First-principles data

Task: estimate the r2SCAN+rVV10 result for monoclinic ordered Hg0.5Cd0.5AsP (Pc).
Answer: K0 57 GPa

Measurements on InAs0.6P0.4 (alloy, F-43m) find a band gap of 0.79 eV (film, 77 K, photoluminescence).
Q: What does HSE06 give for monoclinic ordered InAs0.6P0.4 (C2)?
A: The calculated direct gap Eg^dir is 0.81 eV.

Q: What does r2SCAN, from the Fermi surface give for tetragonal ordered Mg0.75Zn0.25Au (P4/mmm)?
A: The direction-averaged plasma frequency is 7.94 eV.

Task: estimate the the bands' velocities (r2SCAN, with PBEsol's spin-orbit correction) result for hexagonal Re2Nb3N4 (P6_3/mmc) (spin-orbit: if heavy).
Answer: unscreened plasma frequency ωp from the r²SCAN functional 2.91 eV

Task: estimate the r2SCAN's bands fitted to HSE06's (with spin-orbit coupling) result for orthorhombic MgTe2 (Pnnm) (temperature: 900, bands: hse06, carriers: electrons, doping: 19).
Answer: HSE06 band gap of the underlying bands, including spin–orbit coupling 1.43 eV

Q: What does HSE06+D3 give for rhombohedral ordered K2SnSbBr0.5Cl0.5 (R3m)?
A: The volume per atom is 33.1 Å3/atom.

Task: estimate the G0W0@r2SCAN (with r2SCAN's spin-orbit coupling added) result for Be3TeSe2 (Cc).
Answer: minimum vertical band gap from one-shot GW with spin-orbit coupling 3.81 eV and calculated minimum direct gap minus fundamental gap from G0W0 with spin-orbit coupling 0.32 eV

Task: estimate the r²SCAN result for orthorhombic PdCa9 (Pnma) (remark: the magnetic order is undecided).
Answer: net magnetic moment μ 0.01 Bohr magnetons per atom

In the lab, V2O3 (R-3c) shows a shear modulus of 81.2 GPa (α-Al2O3 type (trigonal), single crystal, 298 K, Hill average, ultrasonic pulse).
Q: What does r²SCAN give for corundum-type V2O3 (R-3c)?
A: The modulus of rigidity (G) is 92 GPa and the E-modulus is 239 GPa.

Task: estimate the r²SCAN result for rhombohedral WNbLiO6 (R3).
Answer: max. k_t² 48.0 %, piezoelectric charge coefficient d33 along the direction of its maximum 99.7 pC/N, piezoelectric coefficient e33 along the direction of its maximum 6.31 C/m2, maximum effective transverse piezoelectric coefficient e31,f 7.72 C/m2, piezoelectric voltage coefficient g33 along the direction of its maximum 94.4 mV m/N and maximum piezoelectric energy-harvesting FOM (e31,f)²/(ε_0ε_r) 88.4 GPa

Task: estimate the Boltzmann equation in r2SCAN+rVV10 result for chalcopyrite CuBSe2 (I-42d) (temperature: 300).
Answer: average κ_lat (r2SCAN+vdW, 300 K) 8 W/mK, lowest principal lattice thermal conductivity at 300 K from the phonon Boltzmann equation with r2SCAN force constants 7.72 W/mK, max/min LTC anisotropy at 300 K (DFT-r2SCAN + BTE) 1.10, mean relative spectral width of the phonon modes at 300 K from Boltzmann transport theory at the r²SCAN level 1.21 % and coherence fraction κC/(κP + κC) at 300 K from r2SCAN BTE calculations 2.41 %

Task: estimate the Boltzmann equation in the hybrid HSE06 result for tetragonal ordered Hg0.5Zn0.5SnP2 (I-4) (temperature: 300).
Answer: mean phonon thermal conductivity at 300 K from Boltzmann transport with the HSE06 hybrid functional 9.04 W/mK, smallest principal value of the HSE06 BTE lattice thermal conductivity tensor at 300 K 8.61 W/mK, max/min LTC anisotropy at 300 K (DFT-HSE06 + BTE) 1.08, average frequency-normalised phonon broadening at 300 K at the HSE06 level 0.6 % and coherence fraction κC/κL at 300 K (HSE06, BTE) 0.55 %